Simulation summary

Ca2InIr2 (P4/mbm, No. 127) by OFR2 (remark: doubtful: it includes the strain energy of another functional's geometry) -> energy of formation -0.42 eV per atom
Hf2N2SnTiZn2 (Amm2, No. 38) by DFT (PBEsol) -> energy of formation -0.50 eV per atom
CuIrS2 (P2/m, No. 10) by DFT (PBEsol) -> energy of formation -0.29 eV per atom
P2Sr (P2_1/c, No. 14) by vdW-DF3-opt2 (remark: doubtful: it includes the strain energy of another functional's geometry) -> energy of formation -0.86 eV per atom
Zn6GeO8 (Fm-3m) by SCAN+rVV10 -> energy of formation -1.66 eV per atom
NiPd2Sc3 (P-3m1, No. 164) by r2SCAN meta-GGA -> energy of formation -0.77 eV per atom
Ba2NbSnO6 (Fm-3m) by MS2 (remark: doubtful: it includes the strain energy of another functional's geometry) -> energy of formation -2.55 eV per atom
TaNO (C2/m) by MACE-MPA-0 (machine-learned potential) -> energy of formation -2.04 eV per atom
BaIr2 (P4_332, No. 212) by DFT (PBEsol) -> energy of formation -0.16 eV per atom
MgMoO4 (P4/nbm, No. 125) by HSE06 hybrid DFT -> energy of formation -2.21 eV per atom [expt.: MgMoO4 (C2/m): formation enthalpy = -1400 kJ/mol (298 K, Kubaschewski's thermochemical tables)]
Mn2S6Ti (C2/m, No. 12), sheet, layer count 1 by r2SCAN meta-GGA (remark: doubtful: it includes the strain energy of another functional's geometry) -> energy of formation -1.03 eV per atom
Ga3AlSe4 (P3m1) by PET-MAD-S 1.6+D3(BJ) (machine-learned potential) -> energy of formation -0.72 eV per atom
O8W2Zr (C2/c, No. 15) by r2SCAN meta-GGA -> energy of formation -2.68 eV per atom
Hf2In5 (P4/mbm, No. 127) by MACE-MPA-0 (machine-learned potential) -> energy of formation -0.15 eV per atom
O5Ta2 (Pbam, No. 55) by MACE-MPA-0 (machine-learned potential) -> energy of formation -2.96 eV per atom [expt.: O5Ta2 (β): formation enthalpy = -489 kcal/mol (powder, 298.15 K, combustion bomb calorimetry)]
Al2Ga2S2Se3Te (P1, No. 1) by MS2 (remark: doubtful: it includes the strain energy of another functional's geometry) -> energy of formation -0.76 eV per atom